First-principles data

PET-OMAD-S (machine-learned potential) run on trigonal Cd₂ZnSe₃ (space group #156) finished: single-crystal elastic constant C44 = 15.92 GPa, ν (Hill average) = 0.348, longitudinal wave velocity of the polycrystalline aggregate = 3.740 km s⁻¹, isotropic aggregate VS = 1.806 km s⁻¹, θD^el = 203.5 K
DFT-LDA run on trigonal Hg₆S₂Se₃Te (space group #156), on the lattice of Cd6S2Se3Te finished: single-crystal elastic constant C44 = 10.95 GPa, ν (Hill average) = 0.406, longitudinal wave velocity of the polycrystalline aggregate = 3.126 km s⁻¹, isotropic aggregate VS = 1.244 km s⁻¹, θD^el = 140.1 K
MACE-MPA-0 (machine-learned potential) run on LiBaP (space group P-62m) finished: single-crystal elastic constant C44 = 27.76 GPa
MACE-MPA-0 (machine-learned potential) run on tetragonal Ni₃Co₄ (space group #139) finished: single-crystal elastic constant C44 = 140.7 GPa, ν (Hill average) = 0.284, longitudinal wave velocity of the polycrystalline aggregate = 6.339 km s⁻¹, isotropic aggregate VS = 3.480 km s⁻¹, θD^el = 520.3 K
rev-vdW-DF2 run on Au finished: single-crystal elastic constant C44 = 31.34 GPa, ν (Hill average) = 0.436, longitudinal wave velocity of the polycrystalline aggregate = 3.150 km s⁻¹, isotropic aggregate VS = 1.060 km s⁻¹, θD^el = 138.2 K [measured: C44 = 42 GPa (fcc, 298 K), Poisson's ratio = 0.44 (fcc), longitudinal speed of sound = 3.24 km/s (approximate), transverse speed of sound = 1200 m/s (293 K, hard drawn), Debye temperature = 170 K (fcc)]
PET-OMat-S (machine-learned potential) run on tetragonal Ba₂CoZnS₄ (space group #123) finished: single-crystal elastic constant C44 = 3.65 GPa
PET-OMat-S (machine-learned potential) run on AlScGaN3 (space group P3m1) finished: single-crystal elastic constant C44 = 104.3 GPa, ν (Hill average) = 0.256, longitudinal wave velocity of the polycrystalline aggregate = 8.603 km s⁻¹, isotropic aggregate VS = 4.926 km s⁻¹, θD^el = 758.5 K
SevenNet-l3i5 (machine-learned potential) run on tetragonal ordered SnTe₀.₅S₀.₅ (space group #123) finished: single-crystal elastic constant C44 = 11.77 GPa, ν (Hill average) = 0.307, longitudinal wave velocity of the polycrystalline aggregate = 3.608 km s⁻¹, isotropic aggregate VS = 1.903 km s⁻¹, θD^el = 206.6 K
GGA-PBE run on LaSe (space group Fm-3m), on the lattice of LaTe finished: single-crystal elastic constant C44 = 10.64 GPa, ν (Hill average) = 0.257, longitudinal wave velocity of the polycrystalline aggregate = 2.970 km s⁻¹, isotropic aggregate VS = 1.700 km s⁻¹, θD^el = 172.9 K [measured: unstrained LaSe (NaCl type, Fm-3m): Debye temperature = 231 K (calorimetric, from specific heat at helium temperatures)]
MACE-MPA-0 (machine-learned potential) run on trigonal Al₄B₄P₅As₃ (space group #156) finished: single-crystal elastic constant C44 = 36.08 GPa, ν (Hill average) = 0.318, estimated Vickers hardness (empirical correlation) = 6.024 GPa, longitudinal wave velocity of the polycrystalline aggregate = 6.777 km s⁻¹, isotropic aggregate VS = 3.501 km s⁻¹, θD^el = 454.5 K
PET-MAD-S 1.6 (machine-learned potential) run on tetragonal MgZn₃Sb₂S (space group #123) finished: single-crystal elastic constant C44 = 21.79 GPa, ν (Hill average) = 0.327, longitudinal wave velocity of the polycrystalline aggregate = 4.039 km s⁻¹, isotropic aggregate VS = 2.049 km s⁻¹, θD^el = 237.8 K
PET-OMat-S (machine-learned potential) run on Ti3Ir3GeSi2 (space group P-62m) finished: single-crystal elastic constant C44 = 83.32 GPa, ν (Hill average) = 0.321, longitudinal wave velocity of the polycrystalline aggregate = 5.428 km s⁻¹, isotropic aggregate VS = 2.785 km s⁻¹, θD^el = 376.5 K
PET-MAD-S 1.6 (machine-learned potential) run on hexagonal KPb₂PCl₂ (space group #187) finished: single-crystal elastic constant C44 = 17.67 GPa
GGA-PBEsol run on InN (remark: doubtful) finished: single-crystal elastic constant C44 = 47.15 GPa, ν (Hill average) = 0.328, estimated Vickers hardness (empirical correlation) = 7.996 GPa, longitudinal wave velocity of the polycrystalline aggregate = 5.457 km s⁻¹, isotropic aggregate VS = 2.761 km s⁻¹, θD^el = 370.4 K [measured: nanoindentation hardness = 8.8 GPa (295 K, nanoindentation on the basal faces), Debye temperature = 660 K (wurtzite, calorimetric, calorimetry); InN (P63mc): C44 = 55 GPa (film, grazing-incidence inelastic x-ray scattering)]
GGA-PBE run on Ag finished: single-crystal elastic constant C44 = 41.63 GPa, ν (Hill average) = 0.363, longitudinal wave velocity of the polycrystalline aggregate = 3.570 km s⁻¹, isotropic aggregate VS = 1.656 km s⁻¹, θD^el = 212.5 K [measured: C44 = 46 GPa (cubic, single crystal, 298 K), Poisson's ratio = 0.367 (293 K, isotropic aggregate), longitudinal speed of sound = 3600 m/s, or 3.6 km/s (typical value), transverse speed of sound = 1.59 km/s (293 K, isotropic solid), Debye temperature = 220 K (fcc)]
SevenNet-l3i5+D3(BJ) (machine-learned potential) run on rhombohedral ordered Sn₀.₂Si₀.₈C (space group #160) finished: single-crystal elastic constant C44 = 96.49 GPa, ν (Hill average) = 0.278, estimated Vickers hardness (empirical correlation) = 17.08 GPa, longitudinal wave velocity of the polycrystalline aggregate = 9.312 km s⁻¹, isotropic aggregate VS = 5.161 km s⁻¹, θD^el = 760.9 K
MACE-MPA-0+D3(BJ) (machine-learned potential) run on In2GaScSb4 (space group P3m1) finished: single-crystal elastic constant C44 = 5.42 GPa
r²SCAN run on tetragonal ordered Cd₀.₅Hg₀.₅Se (space group #115) finished: single-crystal elastic constant C44 = 21.33 GPa, ν (Hill average) = 0.371, longitudinal wave velocity of the polycrystalline aggregate = 3.240 km s⁻¹, isotropic aggregate VS = 1.465 km s⁻¹, θD^el = 159.5 K
DFT-LDA run on tetragonal In₂NAs (space group #115) finished: single-crystal elastic constant C44 = 36.61 GPa, ν (Hill average) = 0.361, estimated Vickers hardness (empirical correlation) = 4.065 GPa, longitudinal wave velocity of the polycrystalline aggregate = 4.410 km s⁻¹, isotropic aggregate VS = 2.058 km s⁻¹, θD^el = 250.8 K
PET-OMat-S (machine-learned potential) run on Mn2SeTe (space group P-6m2) finished: single-crystal elastic constant C44 = 21.25 GPa, ν (Hill average) = 0.223, longitudinal wave velocity of the polycrystalline aggregate = 3.081 km s⁻¹, isotropic aggregate VS = 1.839 km s⁻¹, θD^el = 219.0 K
PET-MAD-S 1.6 (machine-learned potential) run on Ta6NbC7 (space group R-3m) finished: single-crystal elastic constant C44 = 203.0 GPa, ν (Hill average) = 0.267, longitudinal wave velocity of the polycrystalline aggregate = 5.667 km s⁻¹, isotropic aggregate VS = 3.196 km s⁻¹, θD^el = 474.0 K
MACE-MPA-0 (machine-learned potential) run on ScHf4AlN2 (space group P-6m2) finished: single-crystal elastic constant C44 = 67.14 GPa
PET-OMat-S (machine-learned potential) run on Ta2W3MoN6 (space group P3m1) finished: single-crystal elastic constant C44 = 40.98 GPa, ν (Hill average) = 0.406, longitudinal wave velocity of the polycrystalline aggregate = 5.220 km s⁻¹, isotropic aggregate VS = 2.079 km s⁻¹, θD^el = 303.6 K
SevenNet-0 (machine-learned potential) run on trigonal RhNiCu (space group #156) finished: single-crystal elastic constant C44 = 54.40 GPa, ν (Hill average) = 0.354, longitudinal wave velocity of the polycrystalline aggregate = 5.330 km s⁻¹, isotropic aggregate VS = 2.536 km s⁻¹, θD^el = 364.6 K
SevenNet-0 (machine-learned potential) run on rhombohedral MgInAlO₄ (space group #160) finished: single-crystal elastic constant C44 = 60.24 GPa, ν (Hill average) = 0.331, longitudinal wave velocity of the polycrystalline aggregate = 6.978 km s⁻¹, isotropic aggregate VS = 3.507 km s⁻¹, θD^el = 518.0 K
GGA-PBEsol run on TiN finished: single-crystal elastic constant C44 = 171.0 GPa [measured: C44 = 170 GPa (cubic)]
GGA-PBE run on rhombohedral ordered In₀.₅Ga₀.₅As₀.₅Sb₀.₅ (space group #160) (remark: doubtful) finished: single-crystal elastic constant C44 = 23.17 GPa, ν (Hill average) = 0.264, estimated Vickers hardness (empirical correlation) = 3.936 GPa, longitudinal wave velocity of the polycrystalline aggregate = 3.912 km s⁻¹, isotropic aggregate VS = 2.216 km s⁻¹, θD^el = 236.6 K
MACE-MPA-0 (machine-learned potential) run on trigonal ZrSiC₂ (space group #156) finished: single-crystal elastic constant C44 = 12.99 GPa
SevenNet-l3i5 (machine-learned potential) run on trigonal TaTi₂MoCN₃ (space group #156) finished: single-crystal elastic constant C44 = 57.58 GPa
PET-MAD-S 1.6 (machine-learned potential) run on rhombohedral AlB₄N₅ (space group #160) finished: single-crystal elastic constant C44 = 179.7 GPa
MACE-MPA-0+D3(BJ) (machine-learned potential) run on hexagonal Cs₃AgO (space group #194) finished: single-crystal elastic constant C44 = 8.37 GPa, ν (Hill average) = 0.197, longitudinal wave velocity of the polycrystalline aggregate = 2.294 km s⁻¹, isotropic aggregate VS = 1.408 km s⁻¹, θD^el = 137.8 K
SevenNet-0 (machine-learned potential) run on Fe2Co3Cu3 (space group P-4m2) finished: single-crystal elastic constant C44 = 63.37 GPa